{"compound": "ε-Au3In", "method": "SOGGA", "average volume per atom [Å^3/atom]": 17.6, "observed": "volume 17.98 Å³/atom (diffraction)"}
{"compound": "LiYTi2O6", "space_group": "R3", "system": "-0.5% axial strain in the [11-20] direction", "method": "HSE", "average volume per atom [Å^3/atom]": 10.8}
{"compound": "niobium(V) iodide (NbI5)", "space_group": "P-1", "system": "under an applied pressure of 6 GPa", "method": "r²SCAN+D3(BJ)", "average volume per atom [Å^3/atom]": 31.3, "observed": "NbI5 (P-1) at ambient pressure: volume 37.95 Å³/atom (diffraction)"}
{"compound": "TbPdAl5", "space_group": "P4/mmm", "method": "r²SCAN", "average volume per atom [Å^3/atom]": 18.1}
{"compound": "Cd3Zn2Te5", "space_group": "Cm", "system": "+0.8% isotropic strain within the (100) plane", "method": "PET-OMAD-S (machine-learned potential)", "average volume per atom [Å^3/atom]": 31.9}
{"compound": "TaFe3", "space_group": "Fm-3m", "method": "PET-OMat-S (machine-learned potential)", "average volume per atom [Å^3/atom]": 12.9}
{"compound": "NaLi2WO4", "space_group": "I-42m", "method": "PET-OMat-S (machine-learned potential)", "average volume per atom [Å^3/atom]": 12.4}
{"compound": "Ag2HgGeSe4", "space_group": "Pmn21", "system": "+2% biaxial strain in the (001) plane", "method": "r²SCAN", "average volume per atom [Å^3/atom]": 27.2}